{"formula": "Zr3Pt2C2", "sg": "R-3m, #166", "xc": "DFT (r2SCAN)", "V/N [Å^3/atom]": 16}
{"formula": "Hf10Ga3PbSnC6", "sg": "P3m1, #156", "xc": "DFT-PBEsol", "mass per unit volume [g/cc]": 11.77, "formation energy ΔEcp relative to the most competing phases [meV atom⁻¹]": 36, "N(EF) [per eV per atom]": 0.23}
{"formula": "rock salt titanium(III) nitride(1 0 0)", "sg": "Fm-3m, #225", "case": "slab: large", "xc": "DFT (r2SCAN)", "Ead of F using r²SCAN [eV]": -1.66}
{"formula": "Nb2Sn2C", "sg": "R-3m", "xc": "r2SCAN+rVV10", "V/N [Å^3/atom]": 17}
{"formula": "GaAs3O6", "sg": "P31c, #159", "xc": "hybrid DFT (HSE06)", "total magnetic moment per atom [μB per atom]": 0.0}
{"formula": "InGa3O6", "sg": "R3m", "xc": "HSE06+D3", "total magnetic moment per atom [μB per atom]": 0.0}
{"formula": "CaY2ThTe6", "sg": "P-31m", "xc": "r2SCAN+rVV10", "formation energy from the elements [eV per atom]": -1.6}
{"formula": "Hf2ON2", "sg": "P1, #1", "case": "neutral Hf-site vacancy (V_Hf)", "xc": "DFT (r2SCAN)", "net moment change per monovacancy (ΔM_vac) [μ_B]": 0.00}
{"formula": "La6MgAl3AsSe13", "sg": "P3, #143", "xc": "DFT (r2SCAN)", "V/N [Å^3/atom]": 26}
{"formula": "MgZn3O4", "sg": "R3m, #160", "xc": "an optimally tuned hybrid with spin-orbit coupling", "calculated VBM–CBM gap [eV]": 4.0, "expt.": "MgZn3O4 (alloy, P63mc): band gap = 3.83 eV (film, optical absorption)"}
{"formula": "spinel cadmium aluminum sulfide", "xc": "DFT (r2SCAN)", "V/N [Å^3/atom]": 20, "expt.": "CdAl2S4 (I-4): volume = 22.82 Å³/atom (diffraction)"}
{"formula": "Ta6Mo5Pt(1 0 0)", "sg": "Immm, #71", "xc": "DFT (r2SCAN)", "work function [eV]": 4.7}
{"formula": "CdAl2SiP4", "sg": "Pc, #7", "case": "Cd-site Ag (Ag_Cd)", "xc": "r2SCAN+rVV10, against HSE06's band edges", "silver acceptor depth relative to the valence band edge [eV]": 0.23, "energy separation between the deepest defect level and the nearest band edge [eV]": 0.23}
{"formula": "Ni5Zn3GaAs", "sg": "P4mm, #99", "xc": "r2SCAN+rVV10", "remark": "the magnetic order is undecided", "largest atom-resolved magnetic moment [μ_B]": 0.17, "saturation magnetic polarisation Js [T]": 0.03, "unsigned degree of spin polarisation at EF [%]": 8, "FM stabilisation energy against the most favourable competing order [meV per magnetic atom]": 0.0}
{"formula": "CaAlSbTe(10-10)", "sg": "P63mc, #186", "xc": "r2SCAN+rVV10", "E_vac − E_VBM [eV]": 5.0}
{"formula": "KNa11Rh6F36(11-20)", "sg": "R3, #146", "xc": "DFT (r2SCAN)", "E_surf [J m-2]": 0.3}